DFT results

compound, symmetry, system, lab value, functional, remark, result
RbNa₂H₂F, I4/mmm, -, -, DFT (PBEsol), -, Debye temperature Θ_D from the average sound velocity 306.1 K
In6WO12, R-3, "-3.6% uniaxial strain along [0001], other dimensions held", -, HSE06 hybrid DFT, -, "calculated direct gap E_g,dir 3.979 eV"
Ga2AlAs3, P31m, -, -, PET-OMat-S (machine-learned potential), -, atomic volume 23.7 Å³ per atom
Sn3Ge2Si7, Cm, -, -, DFT (PBEsol), -, lowest optical phonon frequency at Γ (imaginary shown as negative) 21.77 cm⁻¹
YScPdPt, Amm2, -, -, r2SCAN+SOC, -, atomic volume 20.4 Å³ per atom
NaPtO₆I, P312, -, -, GW (G₀W₀@PBEsol), -, calculated energy band gap 3.72 eV
CdBi₂PbO₆, R3, -, -, DFT (PBEsol), -, formation enthalpy -1.11 eV atom⁻¹
BeZn₄Se₂Te₃, Cm, at 1 GPa, -, HSE06 hybrid DFT, -, calculated energy band gap 2.16 eV
Y₂PdAg, P4/mmm, -2% biaxial strain in the (110) plane, -, optPBE-vdW, -, energy relative to the unstrained structure 7.087 meV atom⁻¹; average in-plane stress (tensile positive) -2.403 GPa
NbVF₆, I4/mmm, -, -, OFR2, doubtful: it includes the strain energy of another functional's geometry, formation enthalpy -2.85 eV atom⁻¹
L10 PdCu, P4/mmm, -, PdCu (Pm-3m): volume 13.34 Å³/atom (diffraction), MEAM (force field), -, atomic volume 12.7 Å³ per atom
ordered NaCl₀.₇₅Br₀.₂₅, Pm3̄m, -, -, AM05, -, atomic volume 24.0 Å³ per atom
TaNb2Au6In3, Cmmm, -, -, HSEsol, -, average DOS within approximately ±0.4 eV of the Fermi level 0.336 states/eV per atom
MgYIr₂Ga₂, P3̄m1, -, -, DFT (PBEsol), -, atomic volume 17.2 Å³ per atom
NbW, Fd3̄m, -3% uniaxial strain along [001], -, HSE06 hybrid DFT, -, atomic volume 16.4 Å³ per atom
Y₂C electride, R3̄m, +0.8% biaxial strain in the (0001) plane, -, r2SCAN meta-GGA, without LO-TO splitting, highest Γ-point phonon frequency 391 cm⁻¹
InGeSb, P2₁3, on the lattice of AuGeSb, -, r2SCAN meta-GGA, -, lowest optical phonon frequency at Γ (imaginary shown as negative) -33.50 cm⁻¹
Ti₃Mo₂, R3̄m, -1% biaxial strain in the (0001) plane, -, HISS, -, lowest optical phonon frequency at Γ (imaginary shown as negative) 146.8 cm⁻¹
ordered InTe₀.₂₅Se₀.₂₅S₀.₅, R3m, -, -, HSE06+D3(BJ), -, calculated energy band gap 0.94 eV
LaTi2Si2N, I4/mmm, on the lattice of LaRu2Si2N, -, r2SCAN meta-GGA, -, mean NN distance 2.091 Å; mean Ti-site bond distance (CN = 4) 2.395 Å
Ta₅Bi, Cmmm, -, -, HSE06 hybrid DFT, -, formation enthalpy 0.07 eV atom⁻¹
Ti2IrSi2, P4/mbm, -, -, MS-B86bl, -, formation enthalpy -0.90 eV atom⁻¹
SrBi₂ZrO₆, R3, at 8 GPa, -, TM, -, atomic volume 14.4 Å³ per atom
ScRuCo2C, P4/mmm, -, -, HISS, -, net magnetization 0.59 μ_B/atom